1. MoRuN2 [P63/mmc]: LDA DOS near EF (about ±0.4 eV) 0.741 states/eV per atom
2. triclinic InGaS3 [P1, #1], Pb(In) (4-fold site), 1 in 6: vdW-DF-C09 (remark: doubtful: it includes the strain energy of another functional's geometry) substitution energy 1.48 eV
3. (110) GaP surface, 11.7 Å film: MS2 calculated smallest direct gap 2.106 eV; vs observed: bulk GaP (F-43m): smallest direct gap 2.78 eV (E0 end point of the alloy series)
4. (11-20) rhombohedral InGaNAs surface [R3m, #160], 7.6 Å film: PBE electron affinity (EA) 4.53 eV
5. GaAlN2 [Cm], neutral Al vacancy (site 3 of 3), 24-atom cell: PBEsol mean radial displacement of the defect's first coordination shell (positive outward) 0.211 angstrom, greatest distance moved by any host atom 0.269 angstrom
6. SnPbZrTiO6 [Pmm2]: PBE ρ 6.471 g cm⁻³, average nearest-neighbour interatomic distance 2.024 angstrom, lattice constant a 5.610 angstrom, cell length b 5.621 angstrom, c-axis lattice parameter 4.565 angstrom, average distance d_avg from Pb to the 4 nearest atoms 2.538 angstrom
7. D023 ZrAl3 [I4/mmm], (100) surface, 8.0 Å film: r2SCAN DOS near EF (about ±0.2 eV) 0.469 states/eV per atom
8. (100) orthorhombic InGaP2 surface [Pmn21, #31], 8.0 Å film: PBEsol average nearest-neighbour interatomic distance 2.383 angstrom, vertical distance between the film's topmost and bottommost nuclei 6.626 angstrom, minimum atomic pair distance r_min 2.318 angstrom
9. monoclinic ZrTa2Nb3N6 [Cm, #8], neutral Zr(Ta) (site 1 of 2), 36-atom cell: PBEsol mean radial displacement of the defect's first coordination shell (positive outward) 0.053 angstrom, greatest distance moved by any host atom 0.057 angstrom
10. trigonal Sc2Ge2Se5 [P-3m1, #164]: LDA volume 22.2 Å3/atom
11. wurtzite BeTe: PBE heat of formation -0.36 eV per atom
12. tetragonal CsCdIBr2 [P4/mmm, #123]: HSE06 calculated band-gap energy 1.29 eV
13. BaFI, atomically thin sheet: PBE0@PBE valence band maximum below the vacuum level 7.92 eV
14. orthorhombic TiTaSi2 [Immm, #71], under +1% of biaxial strain in the (010) plane (on the ordered crystal's own axes): PBE lattice constant a 3.607 angstrom, cell length b 4.514 angstrom, c-axis lattice parameter 7.595 angstrom
15. (010) orthorhombic VGeSn surface [Fdd2, #43], 9.0 Å film: PBEsol calculated band-gap energy 0.00 eV
16. monoclinic Hf2ZrS6 [C2/m, #12], atomically thin sheet, 1 layer: PBE (remark: doubtful: it includes the strain energy of another functional's geometry) heat of formation -1.59 eV per atom